Calculated properties

Task: estimate the BLYP result for theta-Fe4Al13 (C2/m).
Answer: volume per atom 14.8 Å3/atom

Q: What does RPBE give for Cu2ZnSnSe4 (I-42m) (remark: without LO-TO splitting)?
A: The highest optical phonon frequency at Γ is 206 cm^-1.
Experimentally, Cu2ZnSnSe4 (I-4) has a highest zone-centre phonon of 236 cm⁻¹ (powder, Raman).

Task: estimate the r2SCAN result for beta-NaFeO2-type LiGaSe2.
Answer: a-axis length 6.883 Å, unit-cell edge length b 8.274 Å and length of lattice vector c 6.594 Å
In experiments on it, a = 6.832, b = 8.237, c = 6.535 Å (diffraction, on the paper's own axes).

Q: What does revPBE+D3 give for hP12-WB2 (P63/mmc)?
A: The B0 is 343 GPa.
In the lab, WB2 (P63/mmc) shows a bulk modulus of 349 GPa (powder, ultrasonic).